Simulation summary

compound	symmetry	expt.	method	remark	result
Rb2RhU3O12	R-3m	-	r²SCAN	-	shortest Rh–O distance 1.96 Å; shortest U–O distance 1.99 Å; shortest Rb–O distance 3.36 Å
MnP2S6	C2	-	r²SCAN+rVV10	-	Pugh ratio (K/G) 1.52; vl 4.32 km/s; transverse speed of sound 2.56 km/s; average sound velocity 2.84 km/s; Debye characteristic temperature 306 K; minimal lattice thermal conductivity (k_min) 0.69 W/(m·K)
PdY3N	Cmcm, no. 63	-	r²SCAN	-	total magnetic moment per atom 0.11 μB/atom
Pt2Pd6NiCa3	R-3m, no. 166	-	r²SCAN	-	total magnetic moment per atom 0.00 μB/atom
RuFeV3	C2/m, no. 12	-	r²SCAN	-	total magnetic moment per atom 0.35 μB/atom
Pt6RhV	P4/mmm, no. 123	-	r²SCAN	-	mean atoms-in-molecules (AIM) charge on V 1.43 e; mean atoms-in-molecules (AIM) charge on Rh 0.23 e; mean atoms-in-molecules (AIM) charge on Pt -0.28 e
Zn3Co2Y	Imma, no. 74	-	r²SCAN	-	total magnetic moment per atom 0.41 μB/atom
LiSCN	Pnma, no. 62	-	r²SCAN	-	hole DOS mass mdh 2.5 m0; effective density of states in the valence band at 300 K 1e+20 cm^-3; energy separation between the two highest valence bands 0.00 eV
Sc6BiSe4	Cmcm, no. 63	-	r²SCAN	-	mean atoms-in-molecules (AIM) charge on Bi -2.02 e; mean atoms-in-molecules (AIM) charge on Sc 1.41 e; mean atoms-in-molecules (AIM) charge on Se -1.60 e
ScCuZn3	P21/m	-	r²SCAN	-	reflectance dip wavelength 450 nm; dip reflectivity R_dip 46 %
C5H18Cl3N5O3RuS	P2_1, no. 4	-	r²SCAN+rVV10	-	electron effective mass along an axis tilted 24 degrees from [10−1] 4.8 m0; electron effective mass along an axis tilted 5 degrees from [101] 20 m0
RhCa3	Pnma, no. 62	-	r²SCAN	-	shortest Ca–Rh distance 2.80 Å
Al3Au2La	P6/mmm, no. 191	-	r²SCAN	metallic, and in good metals electrons carry most of the heat	electron thermal conductivity ke at 300 K (WF law) 64 W/(m·K); Pugh ratio (K/G) 1.98; vl 4.55 km/s; transverse speed of sound 2.50 km/s; average sound velocity 2.79 km/s; Debye characteristic temperature 307 K; minimal lattice thermal conductivity (k_min) 0.73 W/(m·K)
Sc5Sb2Te2	Cmce, no. 64	-	r²SCAN	-	density of states at the Fermi level 0.82 per eV per atom
C6H6Cl2N4O2	P-1, no. 2	volume 11.90 Å³/atom (150 K, diffraction)	r²SCAN+rVV10	-	volume per atom 11.4 Å³/atom
Al2MgO4	R3m, no. 160	Al2MgO4 (spinel, Fd-3m): formation enthalpy -549.5 kcal/mol, or -3.404 eV/atom (298.15 K, activity-corrected Al-Mg melt equilibrium)	r²SCAN	-	ΔHf -3.22 eV atom⁻¹